Calculated properties

We ran r2SCAN meta-GGA on corundum-type V₂O₃ (space group R-3c, rhombohedral) (+3% uniaxial strain parallel to [0001]) and found that its average DOS within approximately ±0.2 eV of the Fermi level is 0.516 states/eV per atom, its spin polarization around the Fermi energy is 100 % and its maximum site-projected spin moment is 1.896 μB. In experiments on unstrained V2O3 (R-3c), the ordered moment is 1.2 μB (for V).
When monoclinic Ge₃SSeTe (space group Cm, monoclinic) (+2.4% uniaxial strain parallel to [001]) is calculated with PET-OMAD-S (machine-learned potential), the ΔE vs. the undeformed cell is 1.255 meV per atom and the σ (uniaxial, tension positive) is 0.727 GPa.
We ran DFT (PBEsol) on tetragonal LiAuRe₂O₈ (space group I-4, tetragonal) and found that its formation energy from the elements is -1.40 eV per atom.
We ran PET-OMAD-S (machine-learned potential) on Cd2HgSeTe2 (space group I-4m2) and found that its c44 is 18.40 GPa, its Poisson's ratio from the Hill-averaged bulk and shear moduli is 0.370, its polycrystalline P-wave velocity is 3.024 km s⁻¹, its aggregate shear-wave velocity VS is 1.375 km s⁻¹ and its Debye characteristic temperature from elastic data is 145.0 K.
When monoclinic Si₈CGe₇ (space group C2, monoclinic) (+1.5% (001) biaxial strain, out-of-plane dimension fixed) is calculated with DFT (PBEsol), the ΔE vs. the undeformed cell is 5.743 meV per atom and the average in-plane stress (σxx + σyy)/2 (tensile > 0) is 3.106 GPa.
When O3-NaRhO2 (space group R-3m) is calculated with DFT (PBEsol), the lowest optical-branch frequency at the BZ center (negative for an imaginary mode) is 174.7 cm^-1, the ε∞ (isotropic average) is 6.763 and the polarization-averaged long-wavelength refractive index is 2.601.
When tetragonal CsAuCl3 perovskite (space group I4/mmm) is calculated with DFT (PBE), the computed bandgap energy is 0.92 eV.
When CuAgI2 (space group P-4m2) is calculated with SevenNet-0+D3(BJ) (machine-learned potential), the formation energy from the elements is -0.35 eV per atom.
We ran DFT (PBEsol) on InGaAlP3 (space group Imm2) and found that its computed minimum direct band gap is 1.416 eV.
We ran DFT (PBEsol) on rhombohedral InGa₃Al₂P₆ (space group R3, rhombohedral) (+1% uniaxial strain parallel to [1-100]) and found that its lattice parameter along the a axis is 6.783 angstrom, its length of lattice vector c is 19.22 angstrom, its ρ_calc is 3.693 g/cm3, its ⟨dNN⟩ is 2.373 angstrom, its shortest Ga–neighbor distance in the first coordination shell is 2.365 angstrom and its longest Ga–X distance (X = first-shell neighbor) is 2.399 angstrom.
When hexagonal RbPb₂PBr₂ (space group P-6m2, hexagonal) is calculated with PET-MAD-S 1.6 (machine-learned potential), the bulk modulus B0 is 30 GPa.
We ran PBE0@PBE on AlBAs2 (space group R3m) (-1.5% uniaxial strain along [0001]) and found that its computed bandgap energy is 1.81 eV.
When monoclinic ZrSnAs₂I₂ (space group P2/m, monoclinic) is calculated with optB86b-vdW, the average DOS within approximately ±0.2 eV of the Fermi level is 0.583 states/eV per atom.
We ran PBE+D3(BJ) on rhombohedral SnSSe (space group R3m, rhombohedral) and found that its ρ_calc is 5.627 g/cm3, its ⟨dNN⟩ is 2.711 angstrom, its lattice parameter along the a axis is 3.729 angstrom, its length of lattice vector c is 16.89 angstrom and its mean bond length between the Sn site and its 6 nearest neighbours is 2.727 angstrom.
We ran DFT (PBEsol) on cubic GeSnO₃ (space group Pm-3m, cubic) and found that its GH is 78.05 GPa, its polycrystalline Young's modulus (Hill) is 203.3 GPa, its c11 is 321.4 GPa, its c12 is 96.39 GPa and its c44 is 60.89 GPa.
We ran DFT (PBEsol) on full-Heusler TiFe₂Sn and found that its lattice parameter along the a axis is 5.968 angstrom, its ρ_calc is 8.696 g/cm3, its ⟨dNN⟩ is 2.584 angstrom, its shortest Sn–neighbor distance in the first coordination shell is 2.584 angstrom and its longest Sn–X distance (X = first-shell neighbor) is 2.584 angstrom. Experimentally, it has a = 6.074 Å (diffraction).
We ran PW91 on L12 Fe₃Ga (space group Pm-3m, cubic) and found that its computed bandgap energy is 0.00 eV.
We ran DFT-LDA on a free-standing 2D crystal of H₂FeO₂ (ε_biax = +1% in plane) and found that its net spin moment is 0.80 Bohr magnetons per atom.
When trigonal Pt₄NiAl₅ (space group P3m1, trigonal) is calculated with SevenNet-l3i5 (machine-learned potential), the bulk modulus B0 is 136 GPa.
We ran PET-OMat-S (machine-learned potential) on MoRu2Ni2Al4 (space group P3m1) and found that its lowest optical-branch frequency at the BZ center (negative for an imaginary mode) is 76.29 cm^-1.
We ran DFT (PBEsol) on cubic ZrO₂ (space group Fm-3m, cubic) (at 4 GPa) and found that its volume per atom is 10.6 Å3/atom. Experimentally, ZrO2 (Fm-3m) at ambient pressure has a volume of 10.99 Å³/atom (diffraction).
We ran DFT (PBEsol) on monoclinic In₃Na₅O₄ (space group C2/m, monoclinic) and found that its formation energy from the elements is -0.98 eV per atom.
When B20 RuGe is calculated with MACE-MPA-0 (machine-learned potential), the volume per atom is 14.6 Å3/atom.
We ran rev-vdW-DF2 on orthorhombic WMo₄ (space group Fmmm, orthorhombic) ([001]–[010] shear strain: +1.8%) and found that its average DOS within approximately ±0.2 eV of the Fermi level is 0.598 states/eV per atom.
When tetragonal HfSnTe₄ (space group I-4, tetragonal) is calculated with DFT (PBE), the formation energy from the elements is -0.26 eV per atom.
When orthorhombic Fe₂CoPt₃Ni₂ (space group Pmm2, orthorhombic) (+1.5% (001) biaxial strain, out-of-plane dimension fixed) is calculated with MACE-MPA-0 (machine-learned potential), the ΔE vs. the undeformed cell is 8.914 meV per atom and the average in-plane stress (σxx + σyy)/2 (tensile > 0) is 6.932 GPa.
We ran DFT (PBEsol) on NiAs-type PtPb (-1% (10-10) biaxial strain) and found that its length of lattice vector c is 5.411 angstrom, its ρ_calc is 15.44 g/cm3, its ⟨dNN⟩ is 2.764 angstrom, its shortest Pt–neighbor distance in the first coordination shell is 2.705 angstrom, its longest Pt–X distance (X = first-shell neighbor) is 2.831 angstrom and its lattice strain Δd/d0 of the (10-10) planes is 1.223 %. In experiments on unstrained PtPb (anti-NiAs type, P63/mmc), a = 4.258, c = 5.467 Å (298 K).
When WMoS2Se2 (space group P3m1) (+2% biaxial strain in the (0001) plane) is calculated with GFN1-xTB (tight binding), the lowest optical-branch frequency at the BZ center (negative for an imaginary mode) is 13.33 cm^-1.
We ran PET-OMat-S+D3(BJ) (machine-learned potential) on Mg3As2 (space group Pn-3m) (+0.8% biaxial strain in the (001) plane) and found that its ΔE vs. the undeformed cell is 0.983 meV per atom and its average in-plane stress (σxx + σyy)/2 (tensile > 0) is 0.850 GPa.
We ran MACE-MPA-0 (machine-learned potential) on CsRbClI (space group P4mm) (-3.6% biaxial strain in the (001) plane) and found that its ΔE vs. the undeformed cell is 10.30 meV per atom and its average in-plane stress (σxx + σyy)/2 (tensile > 0) is -0.946 GPa.
We ran PBE+D3(BJ) on NaIn (space group Fd-3m) and found that its formation energy from the elements is -0.18 eV per atom.
We ran DFT (PBE) on a free-standing 2D crystal of ZrSeTe and found that its ⟨dNN⟩ is 2.786 angstrom, its distance between the outermost atomic planes is 3.536 angstrom, its lattice parameter along the a axis is 3.815 angstrom and its mean bond length between the Zr site and its 6 nearest neighbours is 2.829 angstrom.